* RbKCdO2 (I4mm): RPA@r2SCAN heat of formation -1.24 eV/atom
* MgCd2ZnO4 (R3m), +3.6% shear strain between [0001] and [11-20]: HSE06 calculated direct gap Eg,dir 1.535 eV, ΔE vs. the undeformed cell 1.156 meV atom⁻¹, tangential stress 0.729 GPa
* TiFeCoSi (F-43m), biaxial ε∥ = -0.75%, (001) plane: PBEsol total magnetic moment per atom 0.25 μB/atom [experiment: unstrained TiFeCoSi (F-43m): saturation moment per atom 0.3108 μB (magnetometry)]
* BaLi2Se2 (I4/mmm): r2SCAN (remark: doubtful) conduction-band effective mass 0.50 m0
* K4SiGeP4 (I222), -1% [001] uniaxial strain: PBEsol mean atomic volume 27.0 Å^3/atom
* L12 Pd3Sn (Pm-3m), biaxial ε∥ = +1.2%, (001) plane: PBEsol (remark: without LO-TO splitting) highest optical phonon frequency at Γ 208 cm^-1
* PtAl6Ge2 (P-62m): LDA mean atomic volume 16.3 Å^3/atom
* In2B3P5 (Imm2): PBEsol bulk modulus B0 96 GPa
* Ca2Sn2GeP (P4mm): PBEsol heat of formation -0.55 eV/atom
* SbNbO4 (Cmc21), +1.6% biaxial strain in the (001) plane: SG4 mean atomic volume 14.0 Å^3/atom [experiment: unstrained SbNbO4 (Pna21): volume 13.47 Å³/atom (diffraction)]
* Zn2GeSiAs4 (I-42m): HISS hole effective mass (harmonic mean over directions) 0.169 m0
* AlBAs2 (P-4m2), biaxial ε∥ = -1%, (001) plane: r2SCAN (remark: without LO-TO splitting) highest optical phonon frequency at Γ 620 cm^-1
* Ir2Ni4In2BC (I4/mmm): optB88-vdW (remark: doubtful: it includes the strain energy of another functional's geometry) heat of formation -0.06 eV/atom
* BaIrNiCu (R3m), under biaxial strain of +1.6% in the (0001) plane, other dimensions fixed: PBEsol density of states N(E) averaged over approximately EF ± 0.2 eV 0.804 states/eV per atom, mean magnitude of the group velocity on the Fermi surface 2.135 10⁵ m/s, ΔE vs. the undeformed cell 9.932 meV atom⁻¹, mean in-plane stress σ∥ (positive = tensile) 4.694 GPa
* ordered Ga0.2In0.8N (I4/m): SevenNet-l3i5 (machine-learned potential) mean atomic volume 12.4 Å^3/atom
* NbZn2Ag (P4/mmm), using the NbAu2Ag cell parameters: r2SCAN ρλ perpendicular to the c-axis 11.39 10⁻¹⁶ Ω m², c-axis resistivity–mean free path product 17.38 10⁻¹⁶ Ω m²
* CsK2YNb2O8 (P-3m1): PBEsol bulk modulus B0 44 GPa
* Al5P2As3 (I-4m2), at 6 GPa: PBEsol calculated direct gap Eg,dir 1.305 eV
* Zn2Sn2As3Sb (C2), -1.6% biaxial strain in the (001) plane: HISS calculated band gap Eg 0.93 eV
* Mo2P3 (P-6m2): r2SCAN density of states N(E) averaged over approximately EF ± 0.2 eV 0.196 states/eV per atom, directionally averaged bare plasma frequency 2.700 eV, free-carrier plasma energy in the ab plane 3.281 eV, ⟨ρλ⟩ (orientational average) 33.95 10⁻¹⁶ Ω m², ρλ perpendicular to the c-axis 23.48 10⁻¹⁶ Ω m²
* Hf2CAl (R3m): PBEsol θD from elastic constants 418.3 K
* Cs3Rb2AuSb2 (R-3m): HISS calculated band gap Eg 1.77 eV
* ZrPdNiSn (F-43m): PBEsol (remark: without LO-TO splitting) highest optical phonon frequency at Γ 175 cm^-1
* MgScIrCu (F-43m): MACE-MPA-0 (machine-learned potential) heat of formation -0.50 eV/atom